Compound  Symmetry  Case  Theory  Volume [Å³ per atom]  experimental value
C16H2Br2F10N4  P-1  at 4 GPa  r2SCAN+D4  10.3  C16H2Br2F10N4 (P-1) at ambient pressure: volume = 12.45 Å³/atom (100 K, diffraction)